Simulation summary

* tetragonal Sr2NbVO6 (I4/m, No. 87): r²SCAN+U in-plane (ab) hole effective mass 5.7 mₑ, effective hole mass along the crystallographic c axis 6.8 mₑ
* monoclinic La3Ce2PuN6 (C2/m, No. 12): r2SCAN D(EF) with spin-orbit interaction 0.56 per eV per atom
* monoclinic PrTa3O9 (P21/m, No. 11): r2SCAN hole effective mass along b 2.8 mₑ, hole effective mass at 3° from [101] 3.4 mₑ, hole effective mass at 26° from [10−1] 23 mₑ
* Na2PuGeSe4 (P2/m): r²SCAN+rVV10 ΔE_hull 74 meV per atom, cohesive energy 3.79 eV per atom, density 5.70 g cm⁻³, E_form (SOC) -1.189 eV per atom
* monoclinic SrCaSn2Br8 (P2/m, No. 10): r²SCAN+SOC valence-band spin-splitting energy 0.00 meV, valence-band spin-splitting coefficient α 0.00 eV Å, conduction-electron spin splitting 0.00 meV, coefficient α of the linear-in-k spin splitting in the conduction band 0.00 eV Å
* trigonal PbNiAtO6 (P312, No. 149): r²SCAN+U magnetization M 0.00 Bohr magnetons per atom
* monoclinic C16H13Br2NO (P21/m, No. 11): r²SCAN+rVV10 ΔE_hull 232 meV per atom, cohesive energy 5.04 eV per atom, density 1.94 g cm⁻³
* orthorhombic Ba2ScGaS5 (Cmc21, No. 36): r²SCAN+rVV10 formation energy from the elements -2.01 eV per atom
* tetragonal YPd7Bi2 (I4/mmm, No. 139): r2SCAN occupation n_4d per Y atom 2.0, normalized first moment of the occupied Y 4d projected density of states about EF -3.00 eV, occupation n_4d per Pd atom 9.4, normalized first moment of the occupied Pd 4d projected density of states about EF -2.92 eV, occupation n_6s per Bi atom 1.7, normalized first moment of the occupied Bi 6s projected density of states about EF -11.48 eV
* trigonal SrCaAu2Sb2 (P-3m1, No. 164): r²SCAN+rVV10 modulus of the calcium nuclear quadrupole coupling e²Qq/h 0.206 MHz, maximum calcium nuclear quadrupole resonance (NQR) frequency 0.044 MHz, EFG tensor eigenvalue Vzz for Sb -21.4 ×10²¹ V/m², η of the EFG at Sb 0.00, modulus of the antimony nuclear quadrupole coupling e²Qq/h 281 MHz, maximum antimony nuclear quadrupole resonance (NQR) frequency 84.4 MHz
* rhombohedral LuOCl (R-3m, No. 166): r²SCAN+rVV10 formation energy from the elements -3.46 eV per atom [experiment: formation enthalpy = -976.9 kJ/mol (powder, average of published experimental values)]
* MgPdPt6 (P4/mmm): r2SCAN unscreened Drude plasma energy 5.31 eV, minimum unscreened plasma energy over polarizations 4.87 eV, negative of the ratio of the real to the imaginary part of the permittivity at 633 nm 0.85, solar absorptance of an opaque sample 25 %, T_vis of a 10 nm film 19 %, hyperbolic bandwidth 0.00 eV
* Ca2Mg3Ir2 (C2/m): r2SCAN average Bader volume per Ca atom 14.9 Å3, average Bader volume per Mg atom 9.9 Å3, average Bader volume per Ir atom 45.6 Å3
* rhombohedral Sc4Ir2PdZn (R-3m, No. 166): r2SCAN average Bader volume per Sc atom 10.3 Å3, average Bader volume per Ir atom 28.2 Å3, average Bader volume per Pd atom 22.0 Å3, average Bader volume per Zn atom 18.1 Å3
* orthorhombic CaLa2Cu2Zn2Si4 (Immm, No. 71): r2SCAN Ca 3d contribution to N(EF) in states per eV per Ca atom 0.40, La 5d contribution to N(EF) in states per eV per La atom 0.74, La 4f contribution to N(EF) in states per eV per La atom 0.069, Cu 3d contribution to N(EF) in states per eV per Cu atom 0.084, Zn 3d contribution to N(EF) in states per eV per Zn atom 0.011, Si 3p contribution to N(EF) in states per eV per Si atom 0.27
* Cu5Ga6 (Immm): r2SCAN Re(ε) at 633 nm -30, imaginary part of the relative permittivity at 633 nm 31
* tetragonal La2MgGa7 (P-4m2, No. 115): r2SCAN average interband ε₂ between 800 and 2500 nm 43
* tetragonal Mg4HfPt5 (P4/mmm, No. 123): r2SCAN formation energy from the elements -0.93 eV per atom
* jadeite (NaAlSi2O6) (C2/c, No. 15): HSE06 theoretical direct gap Eg^dir 7.43 eV, theoretical band-gap energy (incl. SOC) 7.43 eV
* MgAgZn (Imma): r2SCAN formation energy from the elements -0.17 eV per atom
* monoclinic Ba2CuMoO6 (C2/m, No. 12): HSE06 theoretical direct gap Eg^dir 3.34 eV
* rhombohedral Ti8CN4 (R-3m, No. 166): r2SCAN imaginary part of the dielectric constant due to interband transitions at 0.5 eV 39, imaginary part of the dielectric constant due to interband transitions at 0.75 eV 49, imaginary part of the dielectric constant due to interband transitions at 1 eV 37, imaginary part of the dielectric constant due to interband transitions at 1.25 eV 25, imaginary part of the dielectric constant due to interband transitions at 1.5 eV 22, imaginary part of the dielectric constant due to interband transitions at 2 eV 20
* monoclinic CaAl2TeO6 (C2/c, No. 15): r2SCAN nearest-neighbour bond length d(Al–O) 1.74 Å, nearest-neighbour bond length d(Te–O) 1.94 Å, nearest-neighbour bond length d(Ca–O) 2.24 Å
* BaPd12Si6 (R-3m): r2SCAN intraband plasma frequency 3.11 eV, Fermi velocity vF (rms) 3.61 ×10⁵ m/s, ρ0λ product 19.8 ×10⁻¹⁶ Ω m², lowest free-carrier plasma energy 2.95 eV, largest principal plasma frequency 3.40 eV, ρλ product along the best axis 17.4 ×10⁻¹⁶ Ω m²